SrYSi4N7 (P63mc): theory against experiment

### Volume
| source | value | notes |
|---|---|---|
| HSE | 11.77 Å³/atom | calculated |
| r2SCAN+rVV10 | 11.77 Å³/atom | calculated |
| r²SCAN | 11.83 Å³/atom | calculated |
| expt. | 11.57 Å³/atom | diffraction |